Calculated properties

| Formula | Symmetry | Case | Functional | Result | measured |
|---|---|---|---|---|---|
| ScCo<sub>4</sub>Si<sub>2</sub> | No. 136 | - | r²SCAN | mass density 6.35 g/cm³; ΔE vs. competing phases 60 meV atom⁻¹; E<sub>coh</sub> per atom 5.06 eV per atom; electronic density of states at the Fermi level N(E<sub>F</sub>) 0.66 per eV per atom | - |
| ZnCoFe<sub>4</sub>O<sub>8</sub> | No. 216 | - | r2SCAN+U | total magnetic moment per atom 1.2 μ_B/atom | Co0.5Zn0.5Fe2O4 (alloy, Fd-3m): saturation moment per atom = 0.8286 μB (nanostructure, 4 K, VSM to 10 T) |
| Y<sub>3</sub>Ir<sub>2</sub>Pt<sub>2</sub>Ga<sub>4</sub> | No. 71 | - | GGA-PBE | shear modulus μ 27 GPa; Young's modulus of elasticity 75 GPa | - |
| cyanuric chloride (C<sub>3</sub>N<sub>3</sub>Cl<sub>3</sub>) | No. 15 | - | r2SCAN+D4 | mass density 1.99 g/cm³; ΔE vs. competing phases 102 meV atom⁻¹ | - |
| AlCrO<sub>3</sub>(AsO<sub>4</sub>) | No. 1 | element: Li | r2SCAN+U | average voltage V<sub>ave</sub> on Li uptake 4.06 V; interstitial lithium storage capacity 98 mAh/g | - |
| ZnVSiO<sub>4</sub> | No. 74 | - | r²SCAN | average volume per atom 10 A^3/atom | - |
| Na<sub>3</sub>ScZrSe<sub>5</sub> | No. 8 | - | vdW-DF3-opt2 | average volume per atom 23 A^3/atom | - |
| GdPt4Hg | F-43m | - | the Hubbard-I limit (on PBEsol, with multiplets scaled to measurement) | f-ion valence in the Hubbard-I approximation 3; VB → f electron transfer energy in the Hubbard-I limit 5.2 eV | - |
| Ra<sub>2</sub>PbSn<sub>2</sub>S<sub>5</sub> | No. 2 | - | r2SCAN+rVV10 | mass density 6.06 g/cm³; ΔE vs. competing phases 18 meV atom⁻¹; E<sub>coh</sub> per atom 4.16 eV per atom | - |
| CeYNi4 | F-43m | - | r²SCAN | average volume per atom 15 A^3/atom | - |
| Cs2Be2O3 | Fmm2 | - | r2SCAN+rVV10 | formation energy per atom -2.3 eV per atom | - |
| LiLaB<sub>2</sub>O<sub>5</sub> | No. 5 | - | r²SCAN | total magnetic moment per atom 0.0 μ_B/atom | - |
| Ba<sub>2</sub>InSbSe<sub>5</sub> | No. 36 | - | r²SCAN | mass density 5.46 g/cm³; ΔE vs. competing phases -9 meV atom⁻¹; E<sub>coh</sub> per atom 3.80 eV per atom | Ba2InSbSe5 (orthorhombic): density = 5.65 g/cm³ (153 K, calculated from X-ray cell) |
| MnRu | No. 194 | - | GGA-PBE | average volume per atom 13 A^3/atom | - |
| K3NiO2(SeO3) | P-1 | - | r2SCAN+U | average volume per atom 19 A^3/atom | - |
| copper cadmium germanium sulfide (Cu<sub>2</sub>CdGeS<sub>4</sub>) | No. 36 | - | r²SCAN | mass density 4.61 g/cm³; ΔE vs. competing phases 18 meV atom⁻¹; E<sub>coh</sub> per atom 3.57 eV per atom | Cu2CdGeS4 (wurtz-stannite, Pmn21): density = 4.595 g/cm³ (300 K, X-ray) |
| Ni2Sb3As3 | R-3 | - | r²SCAN | total magnetic moment per atom 0.0 μ_B/atom | - |
| K<sub>6</sub>Ni<sub>2</sub>Sn<sub>5</sub>As<sub>7</sub> | No. 156 | - | r²SCAN | average volume per atom 29 A^3/atom | - |
| NaTl<sub>3</sub> | No. 221 | - | isotropic Eliashberg theory in PBEsol | superconducting critical temperature T<sub>c</sub> from the isotropic Eliashberg equations 4.7 K | - |
| LiNiFeO3 | C2/m | - | r2SCAN+U | mass density 5.27 g/cm³; ΔE vs. competing phases 26 meV atom⁻¹ | - |
| CrVO4-type InPO4 | Cmcm | - | HSE | average volume per atom 12 A^3/atom | volume = 11.75 Å³/atom (diffraction) |
| Ra<sub>2</sub>TiPoO<sub>6</sub> | No. 225 | - | r2SCANh | computed energy band gap 3.2 eV | - |
| NaBeP | No. 62 | - | LAK | average volume per atom 15 A^3/atom | - |
| CsZr<sub>2</sub>AsTe<sub>2</sub> | No. 194 | spin polarization neglected | r²SCAN | average volume per atom 29 A^3/atom | - |